Calculated properties

tin(IV) fluoride in I4/mmm, No. 139 was studied in r²SCAN+D4, where its average volume per atom equals 12.9 A^3/atom. Measurements on SnF4 (I4/mmm) find a volume of 13.01 Å³/atom (diffraction).
Within revTPSS, CsCl-type LaMg is found to have an average volume per atom of 30.5 A^3/atom. Measurements on it find a volume of 31.29 Å³/atom (diffraction).
Within LDA, TaNi3 intermetallic in P2_1/m, No. 11 is found to have an average volume per atom of 11.6 A^3/atom. In the lab, TaNi3 (Pmmn) shows a volume of 12.34 Å³/atom (diffraction).
filled skutterudite LaOs4Sb12 was studied in r²SCAN+D3, where its average volume per atom equals 23.8 A^3/atom.
Within PBE, α-quartz GeO2 in P3121 is found to have an average volume per atom of 14.4 A^3/atom. In the lab, it shows a volume of 13.53 Å³/atom (diffraction).
cotunnite (lead(II) chloride) in Pnma, No. 62 was studied in rVV10, where its average volume per atom equals 26.6 A^3/atom. As measured, PbCl2 (Pnma) has a volume of 25.91 Å³/atom (diffraction).
sodium aluminum germanide (NaAlGe) in P4/nmm, No. 129 was studied in optB86b-vdW, where its average volume per atom equals 21.2 A^3/atom. In experiments on it, the volume is 21.46 Å³/atom (diffraction).
Within B3LYP, monazite-(Nd) (neodymium phosphate) is found to have an average volume per atom of 12.7 A^3/atom. As measured, it has a volume of 12.14 Å³/atom (diffraction).
gamma-silver(I) tungstate in Fd-3m, No. 227 was studied in optB88-vdW, where its average volume per atom equals 14.8 A^3/atom.
Within HSE06+D3, ScCo2 intermetallic in Fd-3m, No. 227 is found to have an average volume per atom of 14.1 A^3/atom. When ScCo2 (Fd-3m) is measured, the volume is 13.63 Å³/atom (diffraction).
C14 Laves phase Cr2Ti was studied in RPBE, where its average volume per atom equals 13.8 A^3/atom. When it is measured, the volume is 14.05 Å³/atom (diffraction).
Within vdW-DF-cx, spinel tin nitride is found to have an average volume per atom of 13.3 A^3/atom.